Computed values

When LaHgHfAs3 (P21/m) is calculated with PBEsol, the near-Fermi-level density of states (DOS, window half-width ≈ 0.4 eV) is 0.294 states/eV per atom.

We ran r²SCAN on CuHg2BS4 (I-4) (+1.5% uniaxial strain along [100], other dimensions held) and found that its lowest q = 0 optical phonon frequency ν<sub>opt</sub> (minus sign if imaginary) is 35.03 cm^-1.

When orthorhombic Mg3 S1 Te2 (Imm2) is calculated with PBEsol, the B<sub>0</sub> is 42 GPa.

We ran PBEsol on orthorhombic F4 In1 Li1 (Cmmm) and found that its volume per atom is 12 A^3/atom. As measured, F4 In1 Li1 (Pbcn) has a volume of 11.54 Å³/atom (diffraction).

When chalcopyrite LiInTe2 (I-42d) (+2.4% biaxial strain in the (110) plane) is calculated with r²SCAN, the volume per atom is 34 A^3/atom.

We ran SG4 on LaSn2 (P-3m1) and found that its basal-plane resistivity scaling figure of merit (ρ<sub>0λ</sub>) is 12.09 10⁻¹⁶ Ω m² and its c-axis resistivity–mean free path product is 17.93 10⁻¹⁶ Ω m².

When monoclinic Ag2 H5 Na3 (C2/m) is calculated with r²SCAN (remark: doubtful: two programs disagree under PBEsol), the m<sub>e</sub>* is 0.59 m_0.

When rhombohedral H6 Lu1 Rh1 (R-3m) is calculated with PET-OMat-S (machine-learned potential), the lowest q = 0 optical phonon frequency ν<sub>opt</sub> (minus sign if imaginary) is -66.47 cm^-1.

When rhombohedral Al1 Ga1 In3 N5 (R3m) (under biaxial strain of +3% in the (10-10) plane) is calculated with r²SCAN, the volume per atom is 14 A^3/atom.

We ran r²SCAN on hexagonal O1 S1 Sr1 Zn1 (P6<sub>3</sub>mc) and found that its m<sub>e</sub>* is 0.26 m_0.

We ran PBEsol on tetragonal C4 Hf2 Nb1 Ta1 (I4/mmm) and found that its E<sub>f</sub> is -0.8 eV/atom.

We ran PET-OMat-S (machine-learned potential) on hexagonal Ba1 La1 Zn4 (P6/mmm) and found that its lowest q = 0 optical phonon frequency ν<sub>opt</sub> (minus sign if imaginary) is 40.84 cm^-1.

When Cu3AsS4 (Pmn21) is calculated with HSE12s, the volume per atom is 19 A^3/atom. Experimentally, it has a volume of 18.27 Å³/atom (diffraction).

When rhombohedral H1 I2 K1 (R-3m) is calculated with optPBE-vdW, the directionally averaged hole effective mass (harmonic mean) is 0.947 m_0, the second-order elastic constant C<sub>11</sub> is 7.94 GPa, the second-order elastic constant C<sub>12</sub> is 7.01 GPa, the second-order elastic constant C<sub>13</sub> is 9.11 GPa and the second-order elastic constant C<sub>33</sub> is 22.61 GPa.

We ran WC on tetragonal Ag2 B1 In1 S4 (I-4) (under biaxial strain of +3% in the (001) plane) and found that its strain energy per atom is 7.066 meV per atom and its average in-plane stress (tensile positive) is 1.916 GPa.

When orthorhombic C6 Pb1 Si5 (C222) is calculated with HLE16, the directionally averaged hole effective mass (harmonic mean) is 0.515 m_0.

When Ti6TaAlC4 (P-6m2) is calculated with PBEsol, the lowest q = 0 optical phonon frequency ν<sub>opt</sub> (minus sign if imaginary) is 29.55 cm^-1.

When tetragonal Ge2 In4 S1 Te1 (I-4) is calculated with HISS+SOC, the directionally averaged hole effective mass (harmonic mean) is 0.121 m_0 and the E<sub>mix</sub> (ref. In<sub>2</sub>GeTe and In<sub>2</sub>GeS, both I-42d) is 18.57 meV per atom.

We ran LDA on tetragonal Ca4 Zn1 (I4/m) (constrained to the Sr<sub>4</sub>Zn lattice) and found that its near-Fermi-level density of states (DOS, window half-width ≈ 0.2 eV) is 1.103 states/eV per atom.

When monoclinic H6 In2 Ti1 (C2/m) is calculated with r2SCAN+rVV10 (remark: doubtful), the lowest q = 0 optical phonon frequency ν<sub>opt</sub> (minus sign if imaginary) is -132.9 cm^-1.

When monoclinic Co6 Fe1 La3 Ru2 (C2/m) is calculated with AM05, the near-Fermi-level density of states (DOS, window half-width ≈ 0.4 eV) is 1.168 states/eV per atom, the electron spin polarization in an energy window around E<sub>F</sub> is -33.73 % and the largest single-site spin moment (m<sub>max</sub>) is 2.227 μB.

We ran MS1 on rhombohedral Bi1 Li2 O6 Ta1 (R3) (under biaxial strain of +1% in the (0001) plane) and found that its calculated E<sub>gap</sub> is 1.8 eV.

We ran HSE06 on tetragonal Al1 Sc1 Zr1 (I4mm) and found that its lowest q = 0 optical phonon frequency ν<sub>opt</sub> (minus sign if imaginary) is 191.2 cm^-1.

When orthorhombic Hf1 N4 Nb1 Ti2 (Pmm2) (constrained to the HfZr<sub>2</sub>NbN<sub>4</sub> lattice) is calculated with r²SCAN, the ⟨d<sub>NN</sub>⟩ is 2.246 Å and the mean bond length between the Ti site and its 6 nearest neighbours is 2.265 Å.

We ran SevenNet-l3i5 (machine-learned potential) on rhombohedral Pb1 Si1 Sn3 (R3m) and found that its E<sub>f</sub> is 0.2 eV/atom.

When Hf<sub>2</sub>CSn MAX phase is calculated with SevenNet-0 (machine-learned potential), the lowest q = 0 optical phonon frequency ν<sub>opt</sub> (minus sign if imaginary) is 36.29 cm^-1.

When orthorhombic Co1 Mo2 Rh1 (Pmmm) is calculated with r²SCAN, the volume per atom is 14 A^3/atom.

When wurtzite-derived Mg<sub>2</sub>PN<sub>3</sub> (under biaxial strain of -2% in the (100) plane) is calculated with PBEsol, the strain energy per atom is 7.716 meV per atom and the average in-plane stress (tensile positive) is -5.560 GPa.

When monoclinic Ag2 Al2 S1 Se3 (C2) is calculated with MACE-MPA-0 (machine-learned potential), the lowest q = 0 optical phonon frequency ν<sub>opt</sub> (minus sign if imaginary) is 27.46 cm^-1.

We ran r2SCAN+D3(BJ) on ScV3O4Cl4 (Fmm2) and found that its calculated E<sub>gap</sub> is 0.2 eV.

When tetragonal Ag1 Ba2 C1 Co1 (P4/mmm) (at p = 1.5 GPa) is calculated with r²SCAN, the lattice constant a is 5.798 Å, the lattice constant c is 3.612 Å, the crystal density is 6.202 g/cm^3, the ⟨d<sub>NN</sub>⟩ is 2.565 Å, the shortest Co–neighbor distance in the first coordination shell is 1.806 Å and the maximum first-shell bond length around cobalt is 1.806 Å.

When InGa3Al2As6 (Pmm2) is calculated with PBEsol, the E<sub>f</sub> is -0.3 eV/atom.